Formula, Space group, Case, Theory, Result, experimental value
Au₂Ti, I4/mmm, -, MS2, energy of formation -0.51 eV/atom, -
antimony sulfobromide, Pnma, geometry optimized at the r²SCAN+rVV10 level, CAM-B3LYP, calculated band gap 4.99 eV, "band gap 2.2 eV (single crystal, photoconductivity spectrum)"
C12A7, I-4, -, B3LYP, energy of formation -3.43 eV/atom, "Ca12Al14O33 (I-43d): formation enthalpy -4617 kcal/mol, or -3.393 eV/atom (298 K)"
GdIn3, Pm-3m, -, "MACE-MPA-0 (a learned potential that was trained on PBE), at its own relaxed structure and not DFT's", volume 25.4 Å³/atom, -
Ag2GeS3, Cmc21, -, hybrid DFT (HSE06), calculated band gap 1.71 eV, band gap 1.98 eV (optical absorption edge)
Zn₂Te₃O₈, C2/c, -, DFT-PBE, energy of formation -1.14 eV/atom, "formation enthalpy -1722 kJ/mol (powder, 298.15 K, acid-solution calorimetry in 5 N HCl)"
hexaindium heptasulfide, P2₁/m, -, hybrid DFT (HSE06), volume 23.5 Å³/atom, volume 22.86 Å³/atom (diffraction)
Ni3Ti-type Pd₃Ti, -, -, "PET-OMATPES (a learned potential that was trained on r2SCAN), at its own relaxed structure and not DFT's", volume 14.8 Å³/atom, Pd3Ti (Pm-3m): volume 13.94 Å³/atom (diffraction)
CsH2PO4, P21/m, -, revPBE+D3, isotropic shear modulus 8.83 GPa; isotropic Young's modulus 23.2 GPa; isotropic Poisson's ratio 0.314; elastic constant C11 71.6 GPa; elastic constant C12 9.3 GPa; elastic constant C13 8.7 GPa, -
iron orthogermanate, Fd-3m, -, r2SCAN+D4, spin moment of Fe 3.48 μB, "ordered moment 4.05 μB (for Fe, the largest amplitude of a modulated moment, at 1.8 K, by neutron diffraction, on a powder)"
akimotoite (magnesium metasilicate), R-3, -, optB86b-vdW, lattice constant a 4.765 Å; lattice constant c 13.618 Å, "a = 4.728, c = 13.559 Å (ilmenite type)"
CsLiSO4, Pnma, -, DFT (LDA), calculated least direct gap 5.48 eV, -